{"formula": "VGaO2", "sg": "R-3m", "xc": "RPA@r²SCAN", "remark": "doubtful: the cells may be in different spin or electronic states, so their differences needn't come from the stated change", "ΔEf [eV per atom]": -1.8}
{"formula": "Y4O", "sg": "#221", "xc": "DFT-r2SCAN", "ΔEf [eV per atom]": -1.1}
{"formula": "ZnHOF", "sg": "#31", "xc": "r²SCAN+D3(BJ)-ATM", "ΔEf [eV per atom]": -1.8}
{"formula": "VAl", "sg": "Cmmm", "xc": "RPA@r²SCAN", "ΔEf [eV per atom]": -0.3}
{"formula": "Nb6IrPd", "sg": "#139", "xc": "r²SCAN+SOC", "ΔEf [eV per atom]": -0.2}
{"formula": "BaSrMgP2", "sg": "#8", "xc": "DFT-PBEsol", "ΔEf [eV per atom]": -1.0}
{"formula": "Hf2InN", "sg": "#160", "xc": "PET-OMAD-S (machine-learned potential)", "ΔEf [eV per atom]": -1.1}
{"formula": "Cu3Au-type Pt3Sn", "xc": "RPA@r²SCAN", "ΔEf [eV per atom]": -0.5, "experimental value": "formation enthalpy -200 kJ/mol, or -0.52 eV per atom (give or take 0.022, at 298 K, by direct calorimetry)"}
{"formula": "Ba3MgO4", "sg": "#221", "xc": "DFT (LDA)", "ΔEf [eV per atom]": -2.7}
{"formula": "Sr3GeO", "sg": "#74", "xc": "MACE-MPA-0+D3(BJ) (machine-learned potential)", "ΔEf [eV per atom]": -1.6}
{"formula": "LaGaSi", "sg": "#47", "xc": "rVV10", "remark": "doubtful: it includes the strain energy of another functional's geometry", "ΔEf [eV per atom]": -0.6}
{"formula": "BaSrPd2Ge6", "sg": "#38", "xc": "DFT (LDA)", "ΔEf [eV per atom]": -0.6}
{"formula": "Mg3Ti3In2", "sg": "#38", "xc": "DFT-HSE06", "ΔEf [eV per atom]": 0.0}
{"formula": "Rb2ZrClI2Br3", "sg": "#42", "xc": "DFT (LDA)", "ΔEf [eV per atom]": -1.8}
{"formula": "AgCdAlTe3", "sg": "Cm", "xc": "DFT-r2SCAN", "ΔEf [eV per atom]": -0.5}
{"formula": "RbLiMgCl4", "sg": "I4mm", "xc": "rSCAN", "ΔEf [eV per atom]": -2.0}
{"formula": "AgCu", "sg": "#38", "xc": "DFT-r2SCAN", "ΔEf [eV per atom]": 0.4}
{"formula": "Sn2Si5C", "sg": "#35", "xc": "PBEsol+D3", "ΔEf [eV per atom]": 0.3}
{"formula": "TiPt6Pd", "sg": "#123", "xc": "DFT-PBEsol", "ΔEf [eV per atom]": -0.5}
{"formula": "LiZrPtGa", "sg": "#216", "xc": "DFT-r2SCAN", "ΔEf [eV per atom]": -0.9}
{"formula": "KTlI2", "sg": "R3m", "xc": "r²SCAN+SOC", "ΔEf [eV per atom]": -1.3}
{"formula": "InGa2Sn", "sg": "#123", "xc": "OFR2", "ΔEf [eV per atom]": 0.1}
{"formula": "MgPbCdSnTe4", "sg": "#10", "xc": "optB88-vdW", "remark": "doubtful: it includes the strain energy of another functional's geometry", "ΔEf [eV per atom]": -0.5}
{"formula": "MgZnSi2P4", "sg": "#82", "xc": "DFT-PBEsol", "ΔEf [eV per atom]": -0.3}
{"formula": "Hf2Ti2C3", "sg": "#139", "xc": "AM05", "remark": "doubtful: it includes the strain energy of another functional's geometry", "ΔEf [eV per atom]": -0.8}
{"formula": "PdZn2", "sg": "#123", "xc": "PET-MAD-S 1.6 (machine-learned potential)", "ΔEf [eV per atom]": -0.3}
{"formula": "CaHfTiPt2", "sg": "#119", "xc": "PET-OMAD-S (machine-learned potential)", "ΔEf [eV per atom]": -0.8}
{"formula": "CdHgO2", "sg": "I-42d", "xc": "DFT-PBEsol", "ΔEf [eV per atom]": -0.6}
{"formula": "InGaAt6", "sg": "#5", "xc": "HSE06+D3(BJ)", "ΔEf [eV per atom]": -0.6}
{"formula": "LaScGa2", "sg": "#123", "xc": "BEEF-vdW", "ΔEf [eV per atom]": -0.6}
{"formula": "GeRu2O6", "sg": "#162", "xc": "SCAN", "remark": "doubtful: it includes the strain energy of another functional's geometry", "ΔEf [eV per atom]": -1.3}
{"formula": "Sc2InGaO6", "sg": "#164", "xc": "r²SCAN+D3(BJ)", "ΔEf [eV per atom]": -2.7}